Calculated properties

compound  symmetry  case  method  result  observed
tetragonal BaNi2P2  I4/mmm, #139  -  DFT-r2SCAN  a-axis length 3.910 angstrom; cell parameter along the c axis 12.01 angstrom; ρ 5.729 g/cm³; mean nearest-neighbour (NN) spacing 2.459 angstrom; shortest Ba–X distance (X in the first shell) 3.370 angstrom; maximum first-shell bond length around barium 4.078 angstrom  a = 3.947, c = 11.82 Å
monoclinic Gd2Si2O7 (gadolinium disilicate)  C2/m, #12  (100)-plane biaxial strain: +1.5%  DFT-PBEsol  a-axis length 6.875 angstrom; lattice constant b 9.221 angstrom; cell parameter along the c axis 4.821 angstrom; ρ 5.369 g/cm³; mean nearest-neighbour (NN) spacing 1.759 angstrom; shortest O–X distance (X in the first shell) 1.637 angstrom  unstrained Gd2Si2O7 (Pna21): density 5.33 g/cm³ (directly measured density)
tetragonal ErFe2Si2  I4/mmm, #139  (001)-plane biaxial strain: +1%  DFT-PBEsol  a-axis length 3.927 angstrom; ρ 7.688 g/cm³; mean nearest-neighbour (NN) spacing 2.407 angstrom; shortest Fe–X distance (X in the first shell) 2.248 angstrom; maximum first-shell bond length around iron 2.248 angstrom  unstrained ErFe2Si2 (I4/mmm): a = 3.882, c = 9.876 Å (293 K, powder diffraction)
monoclinic ordered In1.5Al0.5S3  Cm, #8  -  HSE06+D3  a-axis length 6.582 angstrom; lattice constant b 3.755 angstrom; cell parameter along the c axis 18.56 angstrom; ρ 4.110 g/cm³; mean nearest-neighbour (NN) spacing 2.416 angstrom; ∠(a, c) of the conventional cell 96.67 °  -
rhombohedral Ti6NbMoC4  R3m, #160  -  DFT-PBEsol  a-axis length 6.031 angstrom; cell parameter along the c axis 14.67 angstrom; ρ 5.648 g/cm³; mean nearest-neighbour (NN) spacing 2.087 angstrom  -
CuAl2-type AgIn2  -  under 0.5 GPa  DFT-r2SCAN  a-axis length 6.836 angstrom; cell parameter along the c axis 5.718 angstrom; ρ 8.390 g/cm³; mean nearest-neighbour (NN) spacing 2.922 angstrom; shortest In–X distance (X in the first shell) 2.954 angstrom; maximum first-shell bond length around indium 2.998 angstrom  AgIn2 (CuAl2 type, I4/mcm) at ambient pressure: a = 6.883, c = 5.615 Å
3R-silver aluminium oxide  -  (10-10)-plane biaxial strain: +1.5%  DFT-r2SCAN  a-axis length 2.875 angstrom; cell parameter along the c axis 18.66 angstrom; ρ 6.157 g/cm³; mean nearest-neighbour (NN) spacing 1.969 angstrom; shortest Ag–X distance (X in the first shell) 2.145 angstrom; maximum first-shell bond length around silver 2.145 angstrom  unstrained AgAlO2 (3-layer polytype, R-3m): a = 2.89, c = 18.27 Å (powder)
Cu2SnS2Te  Imm2  at 12 GPa  DFT-HSE06  a-axis length 3.913 angstrom; lattice constant b 11.32 angstrom; cell parameter along the c axis 5.390 angstrom; ρ 6.086 g/cm³; mean nearest-neighbour (NN) spacing 2.292 angstrom; mean Sn-site bond distance (CN = 2) 2.346 angstrom  -